Calculated properties

With LDA, we obtain for rhombohedral Sb4 Te3 [No. 166] a mean atomic volume of 31 Å³ per atom.

With LDA, we obtain for cubic Sb1 Ti3 [No. 223] an electronic DOS in a window of about ±0.2 eV centered on the Fermi energy of 1.742 states/eV per atom.

With PET-OMat-S (machine-learned potential), we obtain for monoclinic Ag1 As3 Ge2 [No. 9] a mean atomic volume of 25 Å³ per atom.

With r2SCAN, we obtain for trigonal In3 N2 Sb1 [No. 157] an electronic DOS in a window of about ±0.4 eV centered on the Fermi energy of 0.197 states/eV per atom.

With LDA, we obtain for cubic LaAlO₃ (-2% biaxial strain in the (001) plane) a mean atomic volume of 10 Å³ per atom. Measurements on unstrained LaAlO3 (Pm-3m) find a volume of 11.08 Å³/atom (diffraction).

With r2SCAN, we obtain for cubic Ba1 K1 P1 [No. 216] (-2.4% biaxial strain in the (110) plane) an E_strained − E_unstrained of 6.362 meV/atom and an average of the two in-plane principal stresses (tension taken as positive) of -1.108 GPa.

Calculations on tetragonal Ag12 In3 Sn1 [No. 123] with r2SCAN yield an electronic DOS in a window of about ±0.4 eV centered on the Fermi energy of 0.285 states/eV per atom.

Calculations on trigonal Cd4 Hg1 S6 Zn1 [No. 156] with AM05 yield a calculated minimum direct energy gap of 0.708 eV.

With rev-vdW-DF2, we obtain for WZr3S4Se2Te2 [P3m1] a formation energy per atom of -1.0 eV atom⁻¹.

With r2SCAN, we obtain for monoclinic Ag2 O6 P1 V1 [No. 12] (remark: doubtful) a directionally averaged hole effective mass (harmonic mean) of 4.019 m_0.

Calculations on Cs2TaOI5 [I4mm] with WC yield a directionally averaged hole effective mass (harmonic mean) of 0.905 m_0.

Calculations on orthorhombic Cr2 Hf1 N5 Nb2 [No. 44] with HSE06 yield an electronic DOS in a window of about ±0.2 eV centered on the Fermi energy of 0.290 states/eV per atom, a near-EF spin polarization of -15.84 % and a maximum local spin moment of 2.758 μ_B.